When Sr2Te7O16 in C2 is calculated with HSE06, the volume per atom is 17.2 A^3/atom.

When Rb$_{3}$Na$_{2}$Hg$_{9}$ in No. 71 is calculated with r2SCAN, the volume per atom is 31.4 A^3/atom.

We ran r2SCAN+D4 on CdCN$_{2}$ in No. 194 and found that its volume per atom is 13.0 A^3/atom. As measured, CdCN2 (R-3m) has a volume of 13.10 Å³/atom (diffraction).

When Sr$_{2}$PaP$_{3}$ in No. 15 is calculated with r2SCAN+rVV10, the volume per atom is 26.4 A^3/atom.

We ran r2SCAN on Ir$_{4}$Si$_{3}$As in No. 6 and found that its volume per atom is 14.7 A^3/atom.

When TiMn3 in Fm-3m is calculated with r2SCAN, the volume per atom is 14.4 A^3/atom.

We ran r2SCAN+U on VO in No. 187 and found that its volume per atom is 9.8 A^3/atom. As measured, VO (Fm-3m) has a volume of 8.74 Å³/atom (diffraction).

When TlBa$_{2}$TaO$_{6}$ in No. 225 is calculated with HSE06, the volume per atom is 14.9 A^3/atom.

When MgB$_{2}$ in No. 65 is calculated with r2SCAN, the volume per atom is 10.1 A^3/atom. Measurements on MgB2 (P6/mmm) find a volume of 9.68 Å³/atom (diffraction).

When PdF2 in Pa-3 is calculated with r2SCAN, the volume per atom is 12.6 A^3/atom. Measurements on PdF2 (P42/mnm) find a volume of 13.87 Å³/atom (diffraction).

When Sc$_{2}$Te$_{3}$ in No. 71 is calculated with HSE06+D3, the volume per atom is 28.1 A^3/atom. Experiment gives Sc2Te3 (Fddd) a volume of 29.41 Å³/atom (298 K, diffraction).

When ZnNi4O5 in R-3m is calculated with r2SCAN+U, the volume per atom is 10.0 A^3/atom.

When KYO$_{2}$ in No. 166 is calculated with PBEsol, the volume per atom is 15.7 A^3/atom.

We ran r2SCAN on ScNb$_{3}$N$_{3}$ in No. 221 and found that its volume per atom is 12.0 A^3/atom.

When ScSb in No. 216 is calculated with HSE06+D3, the volume per atom is 34.0 A^3/atom. Measurements on ScSb (Fm-3m) find a volume of 25.05 Å³/atom (diffraction).

We ran r2SCAN on CeZr$_{7}$O$_{16}$ in No. 119 and found that its volume per atom is 11.6 A^3/atom.